Crystal & Space group & Method & Result \\
\hline
LaSmAl & Pnma & the Hubbard-I limit (on PBEsol, with multiplets scaled to measurement) & E(empty 4f) − E$_F$ 0.54 eV; rare-earth valence (Hubbard-I) 3 \\
Hg$_3$Au$_2$S$_4$ & I222 & r2SCAN meta-GGA & calculated bandgap 1.47 eV \\
Cs$_3$LaF$_6$ & P$\bar{3}$1c & HSE06 hybrid DFT & calculated E$_g$^dir 7.73 eV \\
Zr3Co & Cmcm & DFT (PBE) & magnetic moment 0.00 Bohr magnetons per atom \\